Relaxed structures from a DFT study of interstitial Ni in ZrO2 (P21/c)

They can include metastable forms, forms that only their symmetry keeps from distorting, and reference structures, such as a clean host or a free molecule. Many lattices were held, and may come from another functional.

A supercell with the defect (1 Ni, 48 O and 24 Zr atoms, charge +2), relaxed in r2SCAN:
73
Lattice="6.0116 -5.229 -5.2649 6.0116 5.229 -5.2649 9.4467 0 5.2437" pbc="T T T"
Zr 12.689 0.196 -8.884
O 11.262 1.382 -7.951
O 11.789 -1.346 -7.752
O 13.639 0.836 -7.085
O 8.503 0.903 -7.05
Zr 15.43 -0.177 -6.813
Zr 10.194 -0.22 -6.746
Zr 7.283 -2.784 -6.375
Zr 7.293 2.395 -6.368
O 14.277 -1.75 -6.156
O 9.051 -1.775 -6.079
O 9.047 3.616 -6.059
O 10.904 1.279 -5.353
O 16.065 1.269 -5.408
O 6.273 -1.278 -5.183
O 11.401 -1.266 -5.15
O 16.569 -1.254 -5.18
O 6.19 3.955 -5.123
O 8.13 -3.614 -4.477
O 8.125 1.776 -4.456
O 13.242 1.753 -4.44
Zr 9.884 -2.394 -4.168
Zr 15.012 -2.393 -4.182
Zr 9.894 2.785 -4.161
Zr 14.98 2.83 -4.169
Zr 6.983 0.221 -3.79
Zr 17.217 0.23 -3.763
Zr 12.081 0.207 -3.731
O 8.614 4.425 -3.595
O 8.673 -0.902 -3.486
O 13.818 -0.86 -3.488
O 18.96 -0.836 -3.46
O 10.494 -3.891 -2.778
O 5.387 1.347 -2.784
O 15.638 1.353 -2.766
O 10.487 1.335 -2.739
O 5.914 -1.381 -2.584
O 16.137 -1.334 -2.553
O 10.937 3.878 -2.562
O 10.985 -1.352 -2.526
O 12.809 -4.367 -1.829
O 7.663 0.837 -1.832
O 12.805 0.861 -1.804
Zr 4.487 -0.196 -1.652
O 2.551 0.806 -1.676
Zr 14.542 -0.206 -1.561
Zr 9.406 -0.228 -1.529
Zr 6.509 -2.841 -1.085
Zr 11.643 -2.829 -1.123
Zr 6.541 2.409 -1.111
Zr 11.611 2.394 -1.111
O 13.382 -1.752 -0.852
O 8.242 -1.767 -0.835
O 13.346 3.467 -0.836
O 15.184 -3.953 -0.089
O 4.975 1.275 -0.148
O 10.054 1.255 -0.112
O 15.222 1.267 -0.142
Ni 2.577 0.001 -0.003
O 5.428 -1.275 0.062
O 10.558 -1.268 0.116
O 12.369 -3.461 0.808
O 7.265 1.763 0.809
O 12.346 1.751 0.864
Zr 14.103 -2.387 1.057
Zr 14.071 2.821 1.084
Zr 6.086 0.224 1.502
Zr 11.194 0.178 1.521
O 7.803 -0.861 1.802
O 12.984 -0.835 1.793
O 9.675 1.353 2.535
O 10.117 -1.337 2.751
Zr 8.514 -0.223 3.735

A supercell with the defect (1 Ni, 96 O and 48 Zr atoms, charge +2), relaxed in r2SCAN:
145
Lattice="-4.2939 10.4579 -5.2507 -4.2939 -10.4579 -5.2507 -6.8705 0 10.5227" pbc="T T T"
Zr -7.926 0.205 -8.859
O -8.818 -1.335 -7.732
O -6.936 -4.364 -7.057
O -6.98 0.864 -7.061
Zr -10.415 -0.215 -6.716
Zr -8.107 -2.831 -6.346
Zr -8.128 2.428 -6.328
O -6.36 -1.744 -6.142
O -6.377 3.482 -6.068
O -4.532 -3.968 -5.369
O -4.538 1.268 -5.382
O -4.538 6.49 -5.362
O -4.564 -9.18 -5.317
O -9.686 1.269 -5.344
O -9.207 -1.269 -5.144
O -7.362 -3.461 -4.43
O -7.35 1.769 -4.427
O -7.386 6.971 -4.428
Zr -10.765 -2.429 -4.16
Zr -5.609 -2.402 -4.166
Zr -5.671 -7.601 -4.146
Zr -5.612 2.848 -4.144
Zr -5.678 8.044 -4.14
Zr -8.478 0.214 -3.772
Zr -8.545 -5.008 -3.724
Zr -3.39 -5.014 -3.725
Zr -3.389 0.216 -3.729
Zr -8.55 5.437 -3.713
Zr -3.384 5.45 -3.728
O -6.757 -0.845 -3.484
O -6.806 -6.069 -3.447
O -11.913 -0.865 -3.427
O -6.803 4.366 -3.442
O -10.075 1.334 -2.756
O -5.059 -9.068 -2.683
O -10.116 -3.891 -2.723
O -4.968 -3.883 -2.743
O -4.957 1.352 -2.739
O -4.959 6.586 -2.735
O -9.54 -1.391 -2.554
O -4.483 -6.567 -2.514
O -4.468 -1.35 -2.52
O -9.64 3.871 -2.502
O -4.473 3.894 -2.514
O -7.793 -4.39 -1.79
O -2.638 -4.371 -1.815
O -7.795 0.839 -1.799
O -2.641 0.87 -1.796
O -7.796 6.091 -1.795
O -12.902 0.8 -1.657
Zr -10.967 -0.206 -1.629
Zr -6.054 -5.451 -1.513
Zr -6.041 -0.219 -1.521
Zr -6.049 5.02 -1.524
Zr -8.928 -2.858 -1.091
Zr -3.833 -2.841 -1.111
Zr -8.921 2.413 -1.098
Zr -3.831 2.4 -1.099
Zr -8.987 7.609 -1.093
O -7.237 -6.998 -0.807
O -7.208 -1.767 -0.83
O -2.096 -1.765 -0.83
O -12.431 -1.617 -0.77
O -7.213 3.486 -0.809
O -2.084 3.482 -0.824
O -7.249 8.688 -0.81
O -5.402 -3.969 -0.107
O -10.558 -3.941 -0.095
O -10.487 1.275 -0.13
O -5.401 1.268 -0.107
O -10.554 6.495 -0.092
O -5.391 6.5 -0.107
Ni -12.882 0 0.017
O -10.067 -6.491 0.132
O -4.914 -6.501 0.12
O -10.035 -1.279 0.08
O -4.904 -1.269 0.121
O -10.061 3.967 0.125
O -4.903 3.968 0.121
O -13.361 -3.456 0.837
O -8.221 -3.483 0.837
O -13.332 1.616 0.805
O -8.209 1.764 0.843
O -3.097 1.766 0.843
O -8.222 6.975 0.831
O -8.239 -8.715 0.904
Zr -6.492 -7.628 1.109
Zr -11.585 -2.451 1.117
Zr -6.474 -2.401 1.112
Zr -6.472 2.84 1.125
Zr -11.588 2.852 1.111
Zr -9.386 -5.019 1.543
Zr -9.375 0.221 1.523
Zr -4.264 0.218 1.535
Zr -9.394 5.461 1.542
O -12.861 -0.801 1.691
O -7.663 -6.095 1.82
O -7.664 -0.871 1.809
O -2.51 -0.84 1.812
O -12.836 4.302 1.819
O -7.667 4.371 1.828
O -10.969 -3.888 2.53
O -5.832 -3.895 2.527
O -10.98 1.348 2.507
O -5.837 1.349 2.533
O -10.985 6.57 2.537
O -10.545 -1.346 2.72
O -10.485 3.887 2.748
O -10.5 -6.571 2.755
O -5.348 -1.353 2.753
O -5.337 3.882 2.756
O -10.49 9.109 2.779
O -8.659 -4.374 3.472
O -3.548 0.844 3.498
O -8.663 0.853 3.459
O -8.633 6.155 3.467
Zr -6.921 -5.451 3.742
Zr -12.083 -5.44 3.742
Zr -12.069 -0.176 3.738
Zr -6.916 -0.217 3.743
Zr -12.075 4.996 3.743
Zr -6.915 5.013 3.738
Zr -9.884 -8.008 4.169
Zr -9.83 -2.828 4.167
Zr -9.819 2.399 4.163
Zr -4.696 2.401 4.18
Zr -9.882 7.605 4.174
O -8.109 -7.003 4.448
O -8.094 -1.752 4.443
O -8.091 3.482 4.445
O -6.257 1.26 5.173
O -10.912 -6.518 5.38
O -10.918 -1.261 5.363
O -5.767 -1.268 5.395
O -10.916 3.962 5.378
O -10.982 9.182 5.415
O -9.085 -3.483 6.091
O -9.082 1.751 6.093
Zr -7.356 -2.4 6.373
Zr -7.345 2.827 6.37
Zr -5.107 0.175 6.798
O -8.513 -0.854 7.077
O -8.517 4.373 7.064
O -6.63 1.345 7.816
Zr -7.801 -0.222 9.013

A supercell with the defect (1 Ni, 48 O and 24 Zr atoms, charge +2), relaxed in HSE06:
73
Lattice="6.0068 -5.2037 -5.2576 6.0068 5.2037 -5.2576 9.4308 0 5.2269" pbc="T T T"
Zr 12.68 0.199 -8.867
O 11.258 1.371 -7.943
O 11.775 -1.337 -7.742
O 13.636 0.849 -7.096
O 8.506 0.908 -7.06
Zr 15.41 -0.178 -6.814
Zr 10.182 -0.221 -6.742
Zr 7.279 -2.77 -6.363
Zr 7.296 2.38 -6.362
O 9.032 -1.751 -6.054
O 14.246 -1.722 -6.136
O 9.044 3.598 -6.048
O 10.901 1.271 -5.35
O 16.055 1.262 -5.414
O 6.259 -1.273 -5.177
O 16.541 -1.253 -5.178
O 11.379 -1.266 -5.143
O 6.186 3.94 -5.116
O 8.117 -3.6 -4.479
O 8.129 1.75 -4.473
O 13.241 1.72 -4.46
Zr 9.865 -2.382 -4.165
Zr 14.991 -2.382 -4.188
Zr 9.882 2.768 -4.164
Zr 14.961 2.815 -4.174
Zr 6.978 0.22 -3.785
Zr 17.199 0.224 -3.765
Zr 12.069 0.204 -3.727
O 8.602 4.397 -3.594
O 8.654 -0.91 -3.466
O 13.787 -0.88 -3.47
O 18.925 -0.857 -3.446
O 10.489 -3.875 -2.783
O 5.386 1.335 -2.785
O 15.629 1.343 -2.776
O 10.484 1.327 -2.743
O 5.903 -1.372 -2.584
O 16.108 -1.328 -2.557
O 10.915 3.858 -2.562
O 10.962 -1.345 -2.524
O 12.808 -4.324 -1.856
O 7.666 0.855 -1.853
O 12.804 0.878 -1.83
Zr 4.48 -0.201 -1.66
O 2.552 0.805 -1.675
Zr 14.523 -0.206 -1.573
Zr 9.392 -0.226 -1.535
Zr 6.503 -2.828 -1.081
Zr 11.63 -2.817 -1.126
Zr 6.531 2.395 -1.108
Zr 11.601 2.381 -1.112
O 8.219 -1.739 -0.82
O 13.35 -1.722 -0.839
O 13.318 3.472 -0.823
O 4.968 1.262 -0.153
O 15.212 1.264 -0.157
O 15.17 -3.932 -0.101
O 10.051 1.251 -0.122
Ni 2.574 -0.001 -0.006
O 5.415 -1.274 0.059
O 10.536 -1.264 0.114
O 12.366 -3.467 0.778
O 7.267 1.73 0.78
O 12.345 1.721 0.836
Zr 14.081 -2.377 1.039
Zr 14.054 2.807 1.066
Zr 6.078 0.221 1.498
Zr 11.181 0.177 1.514
O 7.777 -0.881 1.813
O 12.956 -0.85 1.796
O 9.67 1.344 2.519
O 10.095 -1.33 2.741
Zr 8.5 -0.223 3.717

A supercell with the defect (1 Ni, 48 O and 24 Zr atoms, charge +2), relaxed in PBEsol:
73
Lattice="5.9911 -5.2155 -5.237 5.9911 5.2155 -5.237 9.3928 0 5.191" pbc="T T T"
Zr 12.639 0.196 -8.842
O 11.215 1.381 -7.907
O 11.746 -1.348 -7.721
O 13.58 0.819 -7.042
O 8.471 0.894 -7.002
Zr 15.372 -0.184 -6.788
Zr 10.16 -0.227 -6.716
Zr 7.254 -2.788 -6.34
Zr 7.26 2.385 -6.332
O 9.021 -1.783 -6.062
O 14.227 -1.762 -6.147
O 9.012 3.606 -6.04
O 15.99 1.264 -5.386
O 10.855 1.272 -5.328
O 6.256 -1.274 -5.163
O 16.505 -1.249 -5.178
O 11.363 -1.263 -5.141
O 6.172 3.944 -5.105
O 8.099 -3.608 -4.451
O 8.09 1.781 -4.429
O 13.178 1.764 -4.414
Zr 9.851 -2.386 -4.158
Zr 14.952 -2.382 -4.178
Zr 9.858 2.786 -4.151
Zr 14.92 2.828 -4.166
Zr 6.951 0.225 -3.774
Zr 17.134 0.236 -3.761
Zr 12.025 0.212 -3.724
O 8.573 4.411 -3.581
O 8.64 -0.896 -3.488
O 13.766 -0.843 -3.501
O 18.88 -0.82 -3.48
O 10.442 -3.882 -2.767
O 5.365 1.347 -2.769
O 15.56 1.35 -2.764
O 10.433 1.333 -2.732
O 5.896 -1.382 -2.584
O 16.071 -1.334 -2.567
O 10.896 3.867 -2.569
O 10.944 -1.352 -2.536
O 12.743 -4.373 -1.824
O 7.624 0.818 -1.82
O 12.738 0.841 -1.798
O 2.547 0.802 -1.673
Zr 4.472 -0.198 -1.649
Zr 14.48 -0.214 -1.576
Zr 9.37 -0.237 -1.538
Zr 6.474 -2.841 -1.088
Zr 11.584 -2.83 -1.134
Zr 6.509 2.395 -1.114
Zr 11.552 2.38 -1.122
O 8.211 -1.778 -0.857
O 13.326 -1.766 -0.886
O 13.29 3.442 -0.869
O 15.141 1.261 -0.159
O 15.105 -3.945 -0.109
O 9.999 1.247 -0.122
O 4.948 1.27 -0.149
O 5.408 -1.273 0.047
Ni 2.565 -0.001 -0.008
O 10.514 -1.266 0.087
O 12.302 -3.439 0.794
O 7.223 1.772 0.806
O 12.277 1.761 0.848
Zr 14.039 -2.377 1.026
Zr 14.004 2.818 1.052
Zr 6.05 0.227 1.482
Zr 11.132 0.182 1.488
O 12.924 -0.821 1.742
O 7.77 -0.844 1.761
O 9.617 1.346 2.506
O 10.071 -1.335 2.704
Zr 8.472 -0.228 3.692
